hybrid DFT (HSE06) gives Fr2TlInCl6 (Fm-3m, #225) a ΔH_f of -1.6 eV/atom.

BEEF-vdW predicts that ordered BaGa2Te1.5Se2.5 (Pm, #6) has a CBM effective mass of 0.36 m0.

DFT (PBEsol) gives Au2GeSSe2 (Cmc2_1, #36) an atomic volume of 26 A^3/atom.

PET-OMat-S (machine-learned potential) gives Hg6S3Se2Te (P-4m2, #115) (remark: without LO-TO splitting) an ω_max(Γ) of 219 cm-1.

DFT (PBEsol) predicts that LuBiO3 (R-3, #148) (fixed LaBiO3 cell) has a calculated band-gap energy of 2.8 eV.

DFT (r2SCAN) gives CdPbTeO6 (P312) a CBM effective mass of 0.22 m0.

r2SCAN0+SOC gives HfPbSi2O8 (I-4m2, #119) a calculated min. direct gap of 4.446 eV.

Experiment gives CaN6 (Fddd) a = 5.954, b = 11.036, c = 11.331 Å (single crystal, single-crystal X-ray diffraction, on the paper's own axes) and a density of 2.2 g/cm³. DFT (r2SCAN) predicts that CaN6 (Fddd, #70) has an a-axis lattice constant of 5.909 Å, a cell parameter along the b axis of 11.05 Å, a unit-cell parameter c of 11.28 Å, a ρ of 2.239 g/cm^3 and an avg. NN distance r_NN of 1.364 Å.

OFR2 gives NiSn2 (Fm-3m, #225) a ΔH_f of -0.2 eV/atom.

DFT (PBEsol) predicts that TiTaW4 (Cmmm, #65) has a lowest zone-centre optic mode frequency (negative when imaginary) of 143.8 cm-1, an e-ph coupling constant of 0.320 and an electron mean free path at 300 K of 12.42 nm.

hybrid DFT (HSE06) predicts that SrIn2O4 (P2_1/m, #11) has a ΔH_f of -2.0 eV/atom.

DFT (r2SCAN) predicts that LiYTe2 (P4/mmm, #123) has a calculated min. direct gap of 0.187 eV.

GFN1-xTB (tight binding) gives wurtzite GaAs (applied [0001]–[11-20] shear of +4.5%) a lowest zone-centre optic mode frequency (negative when imaginary) of 47.13 cm-1.

hybrid DFT (HSE06) predicts that ordered Ga0.5Al1.5NSb (P3m1, #156) (remark: doubtful: it includes the strain energy of another functional's geometry) has a ΔH_f of -0.3 eV/atom.

In experiments on MgSiN2 (Pna21), the smallest direct gap is 6.35 eV (film, optical transmittance). DFT (r2SCAN) gives chalcopyrite MgSiN2 (I-42d) (+3% uniaxial strain along [110]) a calculated min. direct gap of 4.253 eV.

DFT (PBEsol) predicts that LaBiAl2O6 (R3) (+3% biaxial strain in the (0001) plane, other dimensions held) (remark: doubtful) has an extraordinary minus ordinary refractive index of -0.049.